Simulation summary

formula	space group	system	functional	remark	computed smallest direct gap [eV]	expt.
SbSI	Pnma, No. 62	+4.5% shear, axes [010] and [100]	HSE06@PBE	-	2.310	unstrained SbSI (paraelectric, Pnma): smallest direct gap = 1.88 eV (along c, 298 K, E parallel to c, absorption edge)
LaYO3	P3m1, No. 156	under biaxial strain of -0.5% in the (10-10) plane	HSE06@PBE	-	6.211	-
TiGeSi4N8	Pm, No. 6	-	GFN1-xTB (tight binding)	-	1.287	-
Pb6S3SeTe2	C2/m, No. 12	+1.6% [100] uniaxial strain	PBE	-	0.587	-
AgBiSSe	P21/m, No. 11	-	PBEsol	-	0.886	-
BiInS3	R3c	-	r²SCAN	-	1.731	BiInS3 (Pnma): band gap = 1.3 eV (film, 500 nm, optical absorption)
AlN	P63/mmc, No. 194	-	rVV10	-	2.468	AlN (F-43m): smallest direct gap = 5.93 eV (film, spectroscopic ellipsometry)
ordered GaAs0.25P0.75	P-43m, No. 215	-1.2% [110] uniaxial strain	HSE06@PBE	-	1.862	-
WSSe	P-3m1, No. 164	under biaxial strain of -2% in the (0001) plane	HSE06@PBE	-	2.022	WSSe (alloy, P63/mmc): optical gap = 1.77 eV (1 layer, micro-photoluminescence peak)
argutite (GeO2)	-	under biaxial strain of +2.4% in the (001) plane	PBE	-	1.438	unstrained GeO2 (rutile, P42/mnm): optical gap = 5.35 eV (direct-allowed transition)
ordered Si0.5Ge0.5	P3m1, No. 156	at 4 GPa	HSE06	-	1.274	-
Tl3AsSe3	R3m, No. 160	-	HSE06@PBE	-	1.432	band gap = 1.3 eV
ScPb2BiO6	Amm2, No. 38	cell parameters taken from ScPb2NbO6	PBEsol	doubtful: the gap is so narrow that the bands may be crossed or inverted	0.074	-
ordered AlAs0.5Sb0.5	P-4m2, No. 115	under biaxial strain of +1% in the (001) plane	r²SCAN	-	1.049	-
Cd3AlGaSnO8	Cm, No. 8	under biaxial strain of -1% in the (010) plane	SCAN	-	1.117	-
Cs2HfCl3I3	R3m, No. 160	-	PBEsol	-	2.457	-